Computed values

Formula, Symmetry, Case, experiment, Functional, Remark, Result
HgZnSnS4, "I-4, No. 82", -3% [110] uniaxial strain, -, DFT (PBEsol), -, c lattice constant 10.84 Å; mass density 5.207 g/cm3; mean distance to the closest neighbouring atom 2.367 Å; shortest center-to-vertex distance in the Sn coordination polyhedron 2.418 Å; maximum first-shell Sn–neighbour separation r_max 2.420 Å; average lateral strain 0.747 %
ordered Mg0.25Hg0.75S, "Pm, No. 6", -, -, HSE06@PBE, -, theoretical band gap E_g 1.17 eV
Ge2Si, "Pmn2_1, No. 31", -, -, SevenNet-l3i5 (machine-learned potential), -, ΔH_f 0.01 eV/atom
H2FeO2, -, sheet, -, DFT-LDA, -, work function Φ 1.42 eV
WMoS2Te2, Cm, +1.5% biaxial strain in the (100) plane, -, r²SCAN+D3(BJ), -, V/N 22.6 Å³ per atom
ordered PtS1.4Se0.6, "P3m1, No. 156", "P3m1 ordered phase, 10% dissimilar pairs", -, DFT (PBE), doubtful: it includes the strain energy of another functional's geometry, ΔH_f -0.35 eV/atom
CdMgSSe, "Pmm2, No. 25", -, -, revPBE, -, theoretical direct band gap 1.733 eV
HfNbO4, "P-4m2, No. 115", +2% biaxial (001) strain at constant perpendicular cell length, -, DFT (PBE), "doubtful: the average over energy may be far from the value at the Fermi level itself, and can even change the other way", N(E) within ~0.2 eV of E_F 0.659 states/eV per atom
AlB2-type molybdenum diboride, -, (0001) in-plane biaxial strain of -1%, -, BLYP, -, N(E) within ~0.2 eV of E_F 0.554 states/eV per atom; average electron speed at the Fermi level 5.814 10⁵ m/s; ΔE vs. the undeformed cell 3.208 meV atom⁻¹; ⟨σ_∥⟩ (tension positive) -5.527 GPa
Ag2GaVTe4, "I-4, No. 82", "uniaxial [001] strain of +3%, laterally clamped", -, DFT-LDA, -, magnetic moment per atom 0.25 μ_B/atom
NaPt3B, "P6/mmm, No. 191", -, -, PET-OMat-S (machine-learned potential), -, ΔH_f -0.44 eV/atom
orthorhombic silicon disulfide, -, -, volume = 24.65 Å³/atom (diffraction), PET-MAD-S 1.6+D3(BJ) (machine-learned potential), -, V/N 24.7 Å³ per atom